KCrSe<sub>2</sub> (space group R-3m) was studied in r²SCAN+rVV10 (remark: the magnetic order is undecided), where its net magnetization equals 0.8 μB/atom. Experiment gives it a saturation moment per atom of 0.6825 μB (in a saturating field, 2 K, vibrating-sample magnetometry).
WO<sub>3</sub> (space group P4mm) was studied in r²SCAN+rVV10, where its net magnetization equals 0.0 μB/atom.
Within r²SCAN+rVV10, K<sub>2</sub>AgCuO<sub>4</sub> (space group Pmmm) is found to have a compression modulus of 63 GPa.
Within r2SCAN, ScCrB<sub>4</sub> (space group Cmmm) is found to have a volume of 9 A^3/atom.
NaAg(NO2)2 (space group Cm) was studied in HSE06, where its calculated lowest direct bandgap equals 3.48 eV.
CaCu<sub>3</sub>Ge<sub>4</sub>O<sub>12</sub> (space group Im-3) was studied in r2SCAN, where its theoretical density equals 6.30 g cm⁻³, its signed distance to the hull of all other phases (positive above) equals 45 meV per atom and its cohesive energy E<sub>c</sub> equals 4.81 eV atom⁻¹.
YRh<sub>2</sub>Si (space group R-3m) was studied in PBE, where its theoretical density equals 7.98 g cm⁻³, its signed distance to the hull of all other phases (positive above) equals 13 meV per atom, its cohesive energy E<sub>c</sub> equals 6.07 eV atom⁻¹ and its DOS at E<sub>F</sub> equals 0.49 per eV per atom.
Within a study of an altermagnet's splitting in HSE06 (with r²SCAN+U's k-mesh correction), MnTiO3 (space group Pnma) (remark: from a coarse k-mesh) is found to have a HSE06 mean altermagnetic band splitting of 0.033 eV.